Ni (Fm-3m)
functional: GGA-PBE
single-crystal elastic constant C12: 158.3 GPa
single-crystal elastic constant C44: 132.1 GPa
largest local spin magnetic moment μ<sub>spin</sub>: 0.714 μ_B
isotropic Poisson ratio (VRH): 0.290
longitudinal wave speed c<sub>L</sub> in a polycrystal: 6.065 km s⁻¹
polycrystalline transverse sound velocity: 3.298 km s⁻¹
expt.: C12 = 147.3 GPa (single crystal, 293 K, adiabatic), C44 = 124.7 GPa (single crystal, 293 K, adiabatic), ordered moment = 0.62 μB (for Ni, neutron scattering), Poisson's ratio = 0.31 (fcc), longitudinal speed of sound = 5630 m/s (from measured elastic properties), transverse speed of sound = 3105 m/s (fcc, polycrystal)

Fe (iron) (Fm-3m)
functional: AM05
single-crystal elastic constant C12: 240.5 GPa
single-crystal elastic constant C44: 269.0 GPa
isotropic Poisson ratio (VRH): 0.249
longitudinal wave speed c<sub>L</sub> in a polycrystal: 7.779 km s⁻¹
polycrystalline transverse sound velocity: 4.496 km s⁻¹
Θ<sub>D</sub> (elastic): 693.5 K
expt.: Fe (Im-3m): longitudinal speed of sound = 5920 m/s (acoustic wave velocities); Fe (bcc, Im-3m): transverse speed of sound = 3.25 km/s (298 K); Fe (phase not stated): Debye temperature = 470 K (mostly from low-temperature calorimetry); Fe (α, Im-3m): Poisson's ratio = 0.29 (298 K)